Calculated properties

Q: What does PBE+D3(BJ) give for Sb2Te3 (Pnma)?
A: The electron effective mass m* is 0.20 m_e.

In the lab, unstrained BN (hexagonal, P63/mmc) shows a band gap of 5.96 eV (indirect).
Q: What does HSE06@PBE give for hexagonal BN ([11-20] axis strained uniaxially by -1%)?
A: The calculated bandgap is 4.86 eV.

Q: What does GGA-PBE give for trigonal SnGe5 (P3m1) (under 3 GPa pressure)?
A: The volumetric strain is -4.838 %.

Q: What does r²SCAN give for trigonal Sn2GeTe3 (P-3m1) (remark: doubtful: it includes the strain energy of another functional's geometry)?
A: The ΔH_f is -0.16 eV/atom.

Task: estimate the mBJ result for tetragonal PbZnO2 (P4mm) ([110] axis strained uniaxially by +2.4%) (remark: doubtful).
Answer: orientationally averaged effective hole mass (harmonic average) 0.943 m_e

Task: estimate the MACE-MPA-0 (machine-learned potential) result for hexagonal LiPbSi (P63/mmc) (in the LiPbGe lattice) (remark: without LO-TO splitting).
Answer: maximum zone-center phonon frequency (no LO-TO splitting) 237 1/cm

Q: What does PET-OMat-S (machine-learned potential) give for orthorhombic TiNb3N2 (Imm2)?
A: The Voigt–Reuss–Hill shear modulus is 62.57 GPa, the polycrystalline Young's modulus (Hill) is 169.1 GPa, the Poisson's ratio (Voigt–Reuss–Hill average) is 0.351, the longitudinal sound velocity v_l (polycrystalline) is 6.171 km s⁻¹, the transverse acoustic velocity v_T in polycrystalline form is 2.955 km s⁻¹ and the Debye temperature Θ_D from the average sound velocity is 413.5 K.

In experiments on ZnGeAs2 (I-42d), the volume is 22.40 Å³/atom (diffraction).
Task: estimate the r²SCAN result for chalcopyrite ZnGeAs2 (I-42d).
Answer: average volume per atom 22.5 Å3/atom